First-principles data

| crystal | space group | case | functional | remark | mean atomic volume [A^3/atom] | lab value |
|---|---|---|---|---|---|---|
| tetragonal TlAlAu2Ti2 | P-4m2, #115 | - | r2SCAN+rVV10 | - | 20 | - |
| Hf3ZrC2 | Pm | - | SevenNet-l3i5 (machine-learned potential) | - | 17 | - |
| anticotunnite Mg2Si | - | under an applied pressure of 4 GPa | SOGGA | - | 18 | Mg2Si (Fm-3m) at ambient pressure: volume = 21.34 Å³/atom (diffraction) |
| monoclinic C3H6S | P2_1/c, #14 | - | r2SCAN+D3(BJ) | - | 10 | - |
| monoclinic In3Ag8 | C2/m, #12 | - | DFT-r2SCAN | - | 19 | - |
| tetragonal AuPt6Cr | P4/mmm, #123 | non-spin-polarized | DFT-r2SCAN | - | 15 | - |
| tetragonal Hf5Te4 | I4/m, #87 | (001)-plane biaxial strain: -0.5% | DFT-r2SCAN | - | 24 | - |
| hexagonal ScHf2N | P6_3/mmc, #194 | - | DFT-HSE06 | - | 18 | - |
| orthorhombic CoZrHf2 | Cmc2_1, #36 | - | HISS | - | 20 | - |
| tetragonal Cd5NiTi2 | I4/mmm, #139 | - | DFT-HSE06 | - | 18 | - |
| monoclinic Sb2B2PAs3 | Cm, #8 | - | DFT-r2SCAN | - | 21 | - |
| Y2CoPtGa4Al8 | I4/mmm | - | DFT-r2SCAN | - | 18 | - |
| orthorhombic ZnCu2GeTe4 | Ama2, #40 | -0.75% [010] uniaxial strain | SG4 | - | 26 | - |
| Y6In3O2 | I4/mmm | +1.6% biaxial strain in the (001) plane | DFT-HSE06 | - | 25 | - |
| orthorhombic Ru3Fe | Pmm2, #25 | - | MACE-MPA-0 (machine-learned potential) | - | 13 | - |
| Ru | - | -1.5% [11-20] uniaxial strain | DFT (LDA) | - | 13 | unstrained Ru (P63/mmc): volume = 13.57 Å³/atom (diffraction) |
| triclinic C4H5NO4S | P-1, #2 | (100)-plane biaxial strain: +1% | PET-MAD-S 1.6+D3(BJ) (machine-learned potential) | - | 10 | unstrained C4H5NO4S (P-1): volume = 10.29 Å³/atom (150 K, diffraction) |
| hexagonal Ni7Zr | P-6m2, #187 | - | DFT-HSE06 | doubtful: the cell isn't fully relaxed | 12 | - |
| tetragonal Au2Ti | I4/mmm, #139 | - | DFT-r2SCAN | - | 17 | volume = 16.74 Å³/atom (diffraction) |
| orthorhombic TaCa2O3 | Immm, #71 | - | mBEEF | - | 12 | - |
| monoclinic ScK3H2F4 | C2/m, #12 | - | DFT-r2SCAN | - | 18 | - |
| triclinic ordered HfTe0.25Se0.75 | P1, #1 | - | PET-MAD-S 1.6 (machine-learned potential) | - | 20 | - |
| orthorhombic ordered CdPbSSe0.5Te0.5 | Amm2, #38 | - | DFT-r2SCAN | - | 32 | - |
| trigonal PoBiBr | P3m1, #156 | +1% [11-20] uniaxial strain | r2SCAN+D3(BJ) | - | 36 | - |
| zircon-type ScPO4 | - | +2.4% [100] uniaxial strain | DFT-PBEsol | - | 11 | unstrained ScPO4 (I41/amd): volume = 10.50 Å³/atom (diffraction) |
| tetragonal CdFe2Mn | P4/mmm, #123 | - | HISS | - | 16 | - |
| tetragonal BiTi2Hf2Sb | I4mm, #107 | - | DFT-PBEsol | - | 20 | - |
| tetragonal In2Ni3PtZr2 | P-4m2, #115 | - | DFT-HSE06 | - | 16 | - |
| monoclinic FeMn3B3C | Pm, #6 | (001)-plane biaxial strain: +2.4% | DFT-HSE06 | doubtful: it relaxed to a cell whose proportions differ from the given one's by over 8% | 9 | - |
| θ-Al2O3 | C2/m | +3.6% uniaxial strain along [100] | DFT-PBEsol | - | 10 | unstrained Al2O3 (C2/m): volume = 9.37 Å³/atom (diffraction) |
| monoclinic ordered ZrSe2.5S0.5 | Pm, #6 | - | rev-vdW-DF2 | - | 23 | - |
| FeSeO | P21/c | - | DFT-PBEsol | - | 12 | - |